Computed values

With PBEsol, we obtain for an Au_Zn center in monoclinic AlCaZn [C2/m, No. 12] (1 in 12) a ΔE_sub of -1.08 eV. Calculations on the tetragonal Fe₄MgSn₆(100) surface [I4̄2m, No. 121] (9.8 Å film) with optB88-vdW (remark: doubtful) yield a DOS spin polarization near EF of -28.31 %. Calculations on a C_B center in orthorhombic B₂Rh₂Sr [Fddd, No. 70] (1 in 12) with r2SCAN yield a ΔE_sub of 1.42 eV. With LDA, we obtain for the monoclinic In₃La₂Te₆Y(010) surface [C2/m, No. 12] (20.0 Å film) an E_vac − E_CBM of 3.50 eV. Calculations on Sc substituting for Ca in CaFeO2Cl [C2/m] (1 in 6) with r2SCAN (remark: not the ground state) yield a unit-cell edge length a of 10.15 Å, a lattice parameter b of 3.779 Å, a length of lattice vector c of 8.655 Å, a mean distance between the dopant and its 3 nearest neighbours of 2.024 Å and a change in cell volume per atom of -1.401 %. Calculations on the tetragonal OPdSc₃(100) surface [I4/mcm, No. 140] (9.0 Å film) with r2SCAN yield a mean nearest-neighbour distance of 2.291 Å, a slab thickness between the outermost nuclei of 8.186 Å and a minimum interatomic distance of 2.147 Å. With SG4, we obtain for the tetragonal Ge₃LaRu(100) surface [I4mm, No. 107] (4.4 Å film) an electron work function of 4.07 eV. Calculations on a two-dimensional (2D) nanosheet of tetragonal SiTeV [P4/nmm, No. 129] (3 layers) with WC yield a density of states within about 0.2 eV of the Fermi energy of 0.653 states/eV per atom. Calculations on orthorhombic As₄In₅P [Imm2, No. 44] with HSE03 yield a calculated minimum direct band gap of 0.429 eV. Calculations on a neutral Zr vacancy (next to 2 S and 4 Se) in HfZrSSe3 [P2/m] (24-atom cell, from the pure elements) with HSE06+D3(BJ) (remark: doubtful: it includes the strain energy of another functional's geometry) yield a formation energy E_f of 7.85 eV. With rigid-ion Morse (force field), we obtain for the monoclinic Co₂Ge₃O₈(100) surface [C2/m, No. 12] (9.5 Å film) a specific surface energy of 0.86 J m⁻². Calculations on cubic Be₃MnSe₄ [P4̄3m, No. 215] with HSE06 (remark: not the ground state) yield a CBM effective mass of 0.48 mₑ. With PBEsol, we obtain for a Ge_Zn center (site 2 of 8) in trigonal SZn [P3m1, No. 156] (4.17% Ge) a calculated largest eigenvalue gap in the neighborhood of the Fermi level of 1.197 eV and a calculated gap between the highest occupied and lowest unoccupied levels of 1.197 eV. Experimentally, undoped SZn (phase not stated) has a band gap of 3.54 eV (bulk). With r2SCAN, we obtain for Si substituting for Sb (5-fold site) in USb2 [P4/nmm] (1 in 16) (remark: doubtful: it includes the strain energy of another functional's geometry) a ΔE_sub of 0.19 eV. Calculations on a neutral Ge vacancy in Ca2AlGeP [P21/m] (30-atom cell, from the pure elements) with r2SCAN yield a formation energy E_f of 2.58 eV. With r2SCAN+D3(BJ)-ATM, we obtain for As substituting for O (2-fold site) in Rb3NaW2O8 [P-3m1] (1 in 16) (remark: doubtful: it includes the strain energy of another functional's geometry) a ΔE_sub of 5.55 eV. With optB88-vdW, we obtain for a Se_P center (9-fold site) in hexagonal CaP₄Ru₆ [P6̄m2, No. 187] (1 in 12) a density of states within about 0.4 eV of the Fermi energy of 0.559 states/eV per atom. With BEEF-vdW, we obtain for Na substituting for Nb in palmierite-type Ba3Nb2O8 [R-3m] (1 in 4) a cell spin magnetic moment of 4 μ_B and a maximum site-projected spin moment of 0.828 μ_B. With PBEsol, we obtain for the orthorhombic AgAuCu₂Sn₂(010) surface [Cmcm, No. 63] (18.9 Å film) a specific surface energy of 0.75 J m⁻². Calculations on the cubic AuPSr(110) surface [P2₁3, No. 198] (9.3 Å film) with HSE06 yield a specific surface energy of 0.54 J m⁻². Calculations on 1T-TaSe2 [P-3m1] with r2SCAN+D3(BJ) yield an average volume per atom of 22.1 Å³/atom. Experiment gives TaSe2 (P63/mmc) a volume of 21.75 Å³/atom (diffraction). Calculations on trigonal Cd₄MgS₈Zn₃ [P3m1, No. 156] with r2SCAN yield a calculated largest eigenvalue gap in the neighborhood of the Fermi level of 1.766 eV and a calculated gap between the highest occupied and lowest unoccupied levels of 1.766 eV. With PET-OMAD-S (machine-learned potential), we obtain for monoclinic Au₄Ge₃SiY₄ [Cm, No. 8] an average volume per atom of 20.1 Å³/atom. Calculations on a two-dimensional (2D) nanosheet of orthorhombic MoS₃SeW [Pmn2₁, No. 31] (1 layer) with r2SCAN+rVV10 (remark: doubtful) yield an ionization energy of 6.07 eV. With HSE12, we obtain for the tetragonal In₂MgSe₄(101) surface [I4̄2m, No. 121] (15.5 Å film) a calculated energy band gap of 2.21 eV. With rev-vdW-DF2, we obtain for rhombohedral S₃SbSi [R3̄, No. 148] an optical absorption threshold at 10 per micron of 1.900 eV, a R at 589 nm of 40.77 %, an extinction coefficient at 589 nm of 0.812, a real part of the complex refractive index at 193 nm of 1.955 and an extinction coefficient at 193 nm of 1.928. Calculations on Dy2CuGa [P4/mmm] with PBEsol+SOC (remark: not the ground state) yield a magnetization M of 2.31 μB per atom. Calculations on orthorhombic Sb₄SeTe₅ [Imm2, No. 44] with PBEsol yield a density of states within about 0.4 eV of the Fermi energy of 0.611 states/eV per atom. Calculations on a sheet of W2SnTeS3Se2 with MACE-MPA-0 (machine-learned potential) yield a mixing energy relative to isostructural W₂SnS₄Se₂ and W₂SnTe₄Se₂ sheets of -8.131 meV/atom. Calculations on a H_O center (site 5 of 5) in B-type O₃Y₂ (1 in 18) with SevenNet-0+D3(BJ) (machine-learned potential) yield a ΔE_sub of 5.13 eV. Calculations on the rock-salt AgCl(001) surface (8.2 Å film) with PBEsol yield an ionization energy of 5.37 eV. Experiment gives AgCl (Fm-3m) an ionisation energy of 6 eV (photoemission threshold). With GAM, we obtain for Au substituting for Ag in Ba2RhAgN [P4/mmm] (1 in 6) (remark: doubtful: it includes the strain energy of another functional's geometry) a ΔE_sub of -0.91 eV.